{"compound": "(11-20) ordered Na1.5Li1.5Sb surface", "space_group": "P3m1", "system": "7.6-Å-thick slab", "method": "HSE06@PBE", "E_vac − E_VBM [eV]": 3.73}
{"compound": "(11-20) ordered Sn0.5Ge0.5S0.5Te0.5 surface", "space_group": "R3m", "system": "4.1-Å-thick slab", "method": "HSE06@PBE", "E_vac − E_VBM [eV]": 5.17}
{"compound": "Pb3SnO4", "space_group": "Pmm2", "system": "sheet, 2 layers", "method": "DFT (LDA)", "remark": "doubtful", "E_vac − E_VBM [eV]": 4.99}
{"compound": "P1 Si1", "space_group": "C2/m", "system": "two-dimensional (2D) nanosheet, 3 ML", "method": "rev-vdW-DF2", "E_vac − E_VBM [eV]": 5.51}
{"compound": "(110) chalcopyrite MgSiAs2 surface", "system": "10.5-Å-thick slab", "method": "DFT-PBEsol", "E_vac − E_VBM [eV]": 5.21}
{"compound": "Br3 F3 Sc2", "space_group": "R3", "system": "two-dimensional (2D) nanosheet, 3 ML", "method": "PBE0+D3(BJ)", "remark": "doubtful", "E_vac − E_VBM [eV]": 5.50}
{"compound": "(11-20) Au1 Ga1 Te2 surface", "space_group": "R3m", "system": "4.5-Å-thick slab", "method": "DFT-PBEsol", "E_vac − E_VBM [eV]": 5.44}
{"compound": "(100) ordered Hf0.5Ti0.5O2 surface", "space_group": "C2/m", "system": "15.0-Å-thick slab", "method": "PW91", "E_vac − E_VBM [eV]": 6.06}
{"compound": "(10-10) 4H-SiC surface", "system": "slab thickness 5.4 Å, H-passivated", "method": "BLYP", "E_vac − E_VBM [eV]": 4.95}
{"compound": "rhombohedral Bi2Se3", "system": "two-dimensional (2D) nanosheet, 3 ML", "method": "r²SCAN+rVV10", "E_vac − E_VBM [eV]": 5.68}
{"compound": "ordered SnSe0.5S1.5", "space_group": "P-3m1", "system": "two-dimensional (2D) nanosheet, 1-layer-thick film", "method": "vdW-DF-cx", "E_vac − E_VBM [eV]": 6.47}
{"compound": "Bi3 Sb1 Te6", "system": "neutral vacant Te site (site 5 of 6) in a sheet, periodic cell with 20 atoms", "method": "DFT-PBEsol", "remark": "doubtful", "E_vac − E_VBM [eV]": 4.74}
{"compound": "(110) cubic BAs surface", "system": "15.2-Å-thick slab", "method": "DFT-r2SCAN", "E_vac − E_VBM [eV]": 5.28}
{"compound": "Cu2SnS3", "space_group": "Cc", "system": "(010) surface, 17.1 Å film", "method": "DFT-PBEsol", "E_vac − E_VBM [eV]": 4.95, "lab value": "Cu2SnS3 (Cc): ionisation energy = 5.18 eV (powder, photoemission yield spectroscopy)"}
{"compound": "β-GaSe", "space_group": "P63/mmc", "system": "sheet, 2 layers", "method": "PBE+D3", "E_vac − E_VBM [eV]": 5.48, "lab value": "GaSe (P-6m2): ionisation energy = 5.4 eV (ultraviolet photoemission in ultrahigh vacuum)"}
{"compound": "Sb2 Se2 Sn1 Te2", "space_group": "R3m", "system": "two-dimensional (2D) nanosheet, 2 ML", "method": "DFT-HSE06", "remark": "doubtful: the step to a band edge, which was taken from another method's bands, may not hold here", "E_vac − E_VBM [eV]": 5.28}
{"compound": "B1 N1", "space_group": "P-6m2", "system": "two-dimensional (2D) nanosheet, 1-layer-thick film", "method": "DFT-r2SCAN", "E_vac − E_VBM [eV]": 6.06}
{"compound": "Mo2 S6 W1", "space_group": "Cm", "system": "two-dimensional (2D) nanosheet, 1-layer-thick film", "method": "DFT-HSE06", "E_vac − E_VBM [eV]": 6.24}
{"compound": "(001) scheelite-type ZrGeO4 surface", "system": "5.3-Å-thick slab", "method": "DFT-PBEsol", "E_vac − E_VBM [eV]": 7.41}
{"compound": "H1 Si3", "system": "two-dimensional (2D) nanosheet, outermost H replaced by Cl", "method": "DFT-r2SCAN", "E_vac − E_VBM [eV]": 5.90}
{"compound": "Hg3Zn2SeTe4", "space_group": "Cm", "system": "(010) surface, 4.5 Å film", "method": "DFT-r2SCAN", "E_vac − E_VBM [eV]": 5.50}
{"compound": "tetragonal SrC2", "space_group": "I4/mmm", "system": "(110) surface, 8.7 Å film", "method": "HSE06@PBE", "E_vac − E_VBM [eV]": 5.50}
{"compound": "(110) Al1 Sb1 surface", "space_group": "F-43m", "system": "13.1-Å-thick slab", "method": "DFT-PBEsol", "E_vac − E_VBM [eV]": 4.86, "lab value": "ionisation energy = 5.15 eV (single crystal, (110) face, photoelectric threshold)"}
{"compound": "(100) Ba1 O6 Ta2 surface", "space_group": "Pbam", "system": "12.2-Å-thick slab", "method": "DFT-PBEsol", "E_vac − E_VBM [eV]": 5.87}